First-principles data

rocksalt manganese selenide | WC (remark: not the ground state) | magnetic moment per atom: 2.2 μB/atom
fluorite-type SnO2 [Fm-3m] | rev-vdW-DF2 | density of electronic states g(E) within roughly 0.4 eV on either side of the Fermi level: 0.315 states/eV per atom | shear modulus (VRH average): 48.24 GPa | isotropic Young's modulus in the Voigt–Reuss–Hill (VRH) scheme: 132.4 GPa | elastic constant C11: 443.1 GPa | elastic constant C12: 38.40 GPa | elastic constant C44: 6.98 GPa [measured: SnO2 (P42/mnm): shear modulus 101.8 GPa (single crystal, average of measured elastic constants), Young's modulus 263 GPa (298 K)]
TaRu [No. 129] | DFT-PBEsol | volume per atom: 16 A^3/atom [measured: TaRu (P4/mmm): volume 15.79 Å³/atom (diffraction)]
CrB4 [Pnnm] | DFT-r2SCAN | formation energy from the elements: -0.3 eV/atom
potassium tetrachloroaurate (KAuCl₄) [No. 15] | DFT-r2SCAN | hole eff. mass (directional harmonic avg.): 2.403 m0
TiBr₂I₂ [No. 65] | rev-vdW-DF2 | volume per atom: 32 A^3/atom
MoNi3 [P63/mmc] | MGGAC | density of electronic states g(E) within roughly 0.4 eV on either side of the Fermi level: 1.026 states/eV per atom
Y₄PdAuPb₂ [No. 2], (2,2) superlattice | DFT-r2SCAN | formation energy from the elements: -0.8 eV/atom
Ba₂Cu₂BiAs [No. 187], (1,1) superlattice | vdW-DF2 | density of electronic states g(E) within roughly 0.4 eV on either side of the Fermi level: 0.235 states/eV per atom
magnesium germanium phosphide (MgGeP₂) [No. 160] | DFT-r2SCAN | volume per atom: 22 A^3/atom
Hf₄ZnSn [No. 129], (2,2) superlattice | DFT (LDA) | density of electronic states g(E) within roughly 0.4 eV on either side of the Fermi level: 0.691 states/eV per atom
NaFeF3 [Cmcm] | DFT-PBEsol | volume per atom: 11 A^3/atom [measured: volume 11.95 Å³/atom (300 K, diffraction)]
Mg₂LiY [No. 123], (2,2) superlattice | DFT-PBEsol | density of electronic states g(E) within roughly 0.4 eV on either side of the Fermi level: 0.718 states/eV per atom
Nb2AsP [Cm] | DFT-PBEsol | volume per atom: 16 A^3/atom
Cs2MoI3Br3 [P3m1], 1 + 1 superlattice | AM05 | density of electronic states g(E) within roughly 0.4 eV on either side of the Fermi level: 0.434 states/eV per atom | degree of spin polarisation around E_F: 94.30 % | highest spin magnetic moment among all atomic sites: 1.753 Bohr magnetons
rocksalt indium nitride | DFT-HSE06 (remark: doubtful: it includes the strain energy of another functional's geometry) | formation energy from the elements: 0.3 eV/atom [measured: InN (P63mc): formation enthalpy -4.8 kcal/mol, or -0.104 eV/atom (298 K)]
Y₂SnGe [No. 12], (2,2) superlattice | DFT-r2SCAN | mean separation ⟨d⟩ between germanium and its 9 closest neighbors: 3.031 Å | mean separation ⟨d⟩ between tin and its 9 closest neighbors: 3.117 Å
TaNbPd₂ [No. 49], (2,2) superlattice | DFT-PBEsol | formation energy from the elements: -0.3 eV/atom
tantalum diselenide (TaSe₂) [No. 166] | r²SCAN+D3(BJ) | ρ: 8.430 g/cm³ | average nearest-neighbor distance: 2.591 Å | a-axis lattice constant: 3.484 Å | unit cell dimension c: 38.10 Å | mean separation ⟨d⟩ between selenium and its 3 closest neighbors: 2.592 Å [measured: TaSe2 (α): density 8.6 g/cm³]
Mg₄Co₂Zn₃Cd₃ [No. 166], (1,1) superlattice | BLYP | density of electronic states g(E) within roughly 0.4 eV on either side of the Fermi level: 0.523 states/eV per atom | degree of spin polarisation around E_F: -9.46 % | highest spin magnetic moment among all atomic sites: 0.458 Bohr magnetons
M-type lutetium tantalate | DFT-PBEsol | effective mass of electrons: 1.52 m0
CaMgSbI, sheet, two layers, turned 180°, I over I | HSE06+D3 | calculated electronic band gap: 2.1 eV
LiNbO3-type zinc metastannate [No. 161] | optB88-vdW | calculated electronic band gap: 1.4 eV [measured: band gap 3.4 eV]
Mg₄Ag₆InHg [No. 11], (2,2) superlattice | DFT-r2SCAN | ρ: 7.979 g/cm³ | average nearest-neighbor distance: 2.836 Å | a-axis lattice constant: 5.789 Å | lattice constant b: 4.689 Å | unit cell dimension c: 16.25 Å | angle between the a and c axes of the conventional cell: 90.26 °